First-principles data

Compound & Symmetry & Case & Theory & Remark & Highest-frequency Γ mode without LO–TO splitting [1/cm] & experimental value \\
\hline
tetragonal Y-Ga compound Y2Ga & I4/mmm & - & MACE-MPA-0 (machine-learned potential) & without LO-TO splitting & 156 & - \\
tetragonal Cu-Pt-Ni-Al compound CuPtNiAl3 & P4mm & - & MACE-MPA-0 (machine-learned potential) & without LO-TO splitting & 329 & - \\
Mn2OSe & P3m1 & at 1 GPa & DFT-PBEsol & without LO-TO splitting & 606 & - \\
hexagonal Ni-Sn compound NiSn & P63/mmc & - & DFT-r2SCAN & without LO-TO splitting & 257 & - \\
orthorhombic ordered VGe0.5Sn0.5 & Pmm2 & - & DFT-PBEsol & without LO-TO splitting & 307 & - \\
orthorhombic Y-Ru-Al compound YRuAl2 & Cmcm & in the unit cell of YCoAl2 & DFT-r2SCAN & without LO-TO splitting & 371 & - \\
tetragonal Ca-Ag-In compound CaAg5In & I-4m2 & - & PET-OMAD-S (machine-learned potential) & without LO-TO splitting & 212 & - \\
cooperite (platinum(II) sulfide) & - & - & BEEF-vdW & without LO-TO splitting & 439 & - \\
monoclinic Cd2Se3TeZn2 & C2 & - & Stillinger-Weber (force field) & without LO-TO splitting & 313 & - \\
Li2RaSiS4 & I-42m & - & PET-MAD-S 1.6 (machine-learned potential) & without LO-TO splitting & 496 & - \\
tetragonal Hf-Pd-Cu compound Hf2PdCu2 & I4/mmm & - & SevenNet-l3i5 (machine-learned potential) & without LO-TO splitting & 194 & - \\
trigonal Sr-Y-Zn-Ga compound SrYZn2Ga2 & P-3m1 & - & PET-OMat-S (machine-learned potential) & without LO-TO splitting & 191 & - \\
In2AsSb & R3m & - & PET-MAD-S 1.6 (machine-learned potential) & without LO-TO splitting & 214 & - \\
cubic AsBi3Tl4 & P-43m & - & DFT-HSE06 & without LO-TO splitting & 158 & - \\
trigonal hafnium tantalum niobium carbide (HfTa3Nb2C3) & P3m1 & - & PET-OMat-S (machine-learned potential) & without LO-TO splitting & 617 & - \\
chalcopyrite copper aluminum diselenide & - & ε = +2.25% along [110], all other strain components zero & DFT-HSE06 & without LO-TO splitting & 360 & - \\
tetragonal titanium tantalum antimonide (TiTa2Sb) & P42/mmc & - & DFT-PBEsol & without LO-TO splitting & 282 & - \\
trigonal CN4Zr2 & P-3m1 & - & DFT-PBEsol & without LO-TO splitting & 2104 & - \\
β-silicon nitride & - & - & GFN1-xTB (tight binding) & without LO-TO splitting & 849 & highest zone-centre phonon = 1047 cm⁻¹ (Raman) \\
AlB5P5As & Pm & +2% uniaxial strain along [010], other dimensions held & PET-OMat-S (machine-learned potential) & without LO-TO splitting & 738 & - \\
tetragonal gold gallium sulfide (AuGaS2) & I-42d & - & rev-vdW-DF2 & without LO-TO splitting & 333 & - \\
tetragonal B2CuLa2NiRh4 & I4/mmm & - & SevenNet-l3i5 (machine-learned potential) & without LO-TO splitting & 562 & - \\
monoclinic Se6Sn3TaTe2 & P2/m & - & r²SCAN+rVV10 & without LO-TO splitting & 250 & - \\
LaCo & R-3m & - & DFT-PBEsol & without LO-TO splitting & 262 & - \\